Simulation summary

| formula | symmetry | case | theory | remark | result | expt. |
|---|---|---|---|---|---|---|
| BaSrCuO2Te | P4/mmm | 2 + 2 superlattice | GGA-PBE | doubtful | electronic DOS in a window of about ±0.4 eV centered on the Fermi energy 0.278 states/eV per atom | - |
| Ru2Co2Zn2SiGe | P-4m2 | periodic 1/1 multilayer | GGA-PBE | - | electronic DOS in a window of about ±0.4 eV centered on the Fermi energy 0.451 states/eV per atom | - |
| Pt2GeSi | Pmn2_1 | - | GGA-PBEsol | - | electronic DOS in a window of about ±0.4 eV centered on the Fermi energy 0.268 states/eV per atom | - |
| ZrWSn2S8 | C2/m | - | WC | - | electronic DOS in a window of about ±0.4 eV centered on the Fermi energy 0.377 states/eV per atom | - |
| TaWCN | Pmm2 | - | GGA-PBEsol | - | electronic DOS in a window of about ±0.4 eV centered on the Fermi energy 0.119 states/eV per atom | - |
| Li2Ag4SnGe | P4/mmm | periodic 1/1 multilayer | GGA-PBEsol | - | electronic DOS in a window of about ±0.4 eV centered on the Fermi energy 0.230 states/eV per atom | - |
| IrPtNi2GeSi3 | Pm | periodic 2/2 multilayer | GGA-PBEsol | - | electronic DOS in a window of about ±0.4 eV centered on the Fermi energy 0.269 states/eV per atom | - |
| Pd3CoSeSTe2 | P3m1 | periodic 1/1 multilayer | PBEsol+SOC | - | electronic DOS in a window of about ±0.4 eV centered on the Fermi energy 0.702 states/eV per atom | - |
| Pd2Fe2CoPtNi2 | Pmmm | periodic 1/1 multilayer | GGA-PBEsol | - | electronic DOS in a window of about ±0.4 eV centered on the Fermi energy 0.871 states/eV per atom; spin polarization P close to the Fermi level -57.26 %; maximum spin magnetic moment on a single atom 3.164 μ_B | - |
| CoPd | R-3m | periodic 1/1 multilayer | GGA-PBE | - | electronic DOS in a window of about ±0.4 eV centered on the Fermi energy 1.229 states/eV per atom; spin polarization P close to the Fermi level -73.21 %; maximum spin magnetic moment on a single atom 1.919 μ_B; unscreened plasma energy averaged over polarisation directions 6.454 eV; basal-plane Drude plasma energy ħω_p 6.668 eV; bare c-axis plasma frequency ωp,c 6.004 eV | CoPd (alloy, Fm-3m): ordered moment 2 μB (for Co, neutron diffuse scattering) |
| In2Ga2P2BiSb | P3m1 | periodic 1/1 multilayer | PBE+D3(BJ) | - | electronic DOS in a window of about ±0.4 eV centered on the Fermi energy 0.241 states/eV per atom | - |
| TiMoSSe2Te | Pm | 1 + 1 superlattice | r²SCAN | - | electronic DOS in a window of about ±0.4 eV centered on the Fermi energy 0.296 states/eV per atom | - |
| TaNbC2 | P-6m2 | - | r²SCAN | - | electronic DOS in a window of about ±0.4 eV centered on the Fermi energy 0.397 states/eV per atom | - |
| Zr3CN | R32 | - | GGA-PBE | - | electronic DOS in a window of about ±0.4 eV centered on the Fermi energy 0.609 states/eV per atom | - |
| EuIn2SiGe | P4mm | periodic 1/1 multilayer | GGA-PBEsol | - | electronic DOS in a window of about ±0.4 eV centered on the Fermi energy 0.696 states/eV per atom; spin polarization P close to the Fermi level 70.45 %; maximum spin magnetic moment on a single atom 6.573 μ_B | - |
| HfTi | P-6m2 | periodic 1/1 multilayer | WC | - | electronic DOS in a window of about ±0.4 eV centered on the Fermi energy 1.090 states/eV per atom | - |
| Ta2Nb2C2TeS | Pmm2 | 1 + 1 superlattice | GGA-PBE | - | electronic DOS in a window of about ±0.4 eV centered on the Fermi energy 0.427 states/eV per atom | - |
| ZrTi2VSi4 | Pmmm | - | r²SCAN+rVV10 | - | electronic DOS in a window of about ±0.4 eV centered on the Fermi energy 0.548 states/eV per atom | - |
| YIrAl | Imma | - | rev-vdW-DF2 | - | electronic DOS in a window of about ±0.4 eV centered on the Fermi energy 0.627 states/eV per atom | - |
| Zr2CoP | P2_1/m | - | GGA-PBEsol | - | electronic DOS in a window of about ±0.4 eV centered on the Fermi energy 0.841 states/eV per atom | - |
| PtAu | Cmmm | periodic 3/3 multilayer | GGA-PBE | - | electronic DOS in a window of about ±0.4 eV centered on the Fermi energy 0.767 states/eV per atom | - |
| PdPtGeSi | Pm | periodic 1/1 multilayer | PW91 | - | electronic DOS in a window of about ±0.4 eV centered on the Fermi energy 0.270 states/eV per atom | - |
| Th2Sn3Bi3 | R-3m | 1 + 1 superlattice | LDA (VWN) | - | electronic DOS in a window of about ±0.4 eV centered on the Fermi energy 0.619 states/eV per atom | - |
| Co2Ni2SiGe3 | P1 | 2 + 2 superlattice | GGA-PBE | - | electronic DOS in a window of about ±0.4 eV centered on the Fermi energy 0.393 states/eV per atom | - |